Computed values

Crystal  Space group  Method  Bulk modulus [GPa]  experiment
triclinic C16 Nb7 Sc1 Zr8  P-1  GGA-PBEsol  269  -
trigonal Ge2 H4 Ni3 O9  P31m  r2SCAN+U+rVV10  69  -
hexagonal Al3 Ba1 Ni2  P6/mmm  r²SCAN  89  -
orthorhombic Cd2 In1 Li1 Se4  Pmn21  r²SCAN  41  -
monoclinic B1 Pd5  P21/c  r²SCAN  173  -
cubic Re11 Ta4 Ti1  Pm-3m  r²SCAN  320  -
HgTl2Te  R-3m  r2SCAN+rVV10  25  -
rhombohedral B15 In1 Ni8 O48 Sn8  R3  r2SCAN+U  168  -
dolomite (calcium magnesium carbonate)  -  r²SCAN  99  bulk modulus 94.9 GPa (dolomite, isotropic polycrystal average)
tetragonal Mg1 S5 Zn4  I-4  r²SCAN  74  -
tetragonal Fe1 O6 Sb1 V1  P42nm  r2SCAN+U+rVV10  231  -
BiSc3O6  R-3  r²SCAN  158  -
triclinic F48 Ge3 S8 V1  P-1  r2SCAN+rVV10  17  -
ferroelectric LiTaO3  R3c  r²SCAN  134  bulk modulus 126.36 GPa (trigonal, 298 K, Hill average of measured adiabatic single-crystal elastic constants)
cubic Co16 P1 Si15  Fm-3m  r²SCAN  228  -
monoclinic As4 O15 Ta2  P21  r²SCAN  35  -
cubic B1 Ir6 Pa2  Fm-3m  r2SCAN+rVV10  280  -
Ba3LaIn4  P4/mmm  r²SCAN  29  -
orthorhombic Al5 Hf2 Ni3  Cmc21  r²SCAN  142  -
Rh2Sn  Pnma  r²SCAN  198  -
Zr5Sb3Se  P63/mcm  r²SCAN  118  -
Ca7BeMo8O32  P1  r²SCAN  73  -
4H-SrMnO3  P63/mmc  r2SCAN+U  140  bulk modulus 136 GPa (4-layer polytype, powder, compression in nitrogen medium to 40 GPa)
La2Pt4B  P21/m  GGA-PBEsol  126  -
rhombohedral Gd2 Ni7  R-3m  r²SCAN  146  -
monoclinic As4 Hf3 Ni4  Pm  r2SCAN+rVV10  155  -
Pb2BrCl3  C2/m  r2SCAN+rVV10  10  -
tetragonal La1 Na1 Pb2  P4/mmm  r²SCAN  42  -
orthorhombic Al1 B4 Cr2 V1  Pmmm  GGA-PBEsol  260  -
rhombohedral Al1 Fe2 Y1  R-3m  r²SCAN  93  -
rhombohedral Al1 As1 Cd1 Se1  R3m  r2SCAN+rVV10  65  -
monoclinic S4 Sc4 Se1  Cm  r2SCAN+rVV10  78  -